First-principles data

formula	symmetry	method	cell volume per atom [Å3/atom]	measured
KLaTc2O6	Cmcm	r2SCAN	12.4	-
RbBePO4	Pna2_1	r2SCAN	13.2	-
PbO2	P4_2/nmc	optB86b-vdW	13.3	PbO2 (P42/mnm): volume = 13.87 Å³/atom (diffraction)
K2RhO3	Cmcm	r2SCAN	16.5	-
LiZrPb	P6_3/mmc	r2SCAN	20.3	-
AgVCl6	Fddd	r²SCAN+rVV10	23.7	-
TlMnF4	C2/c	r²SCAN+U	15.2	-
Mn3SnC	R-3m	PBE	12.1	-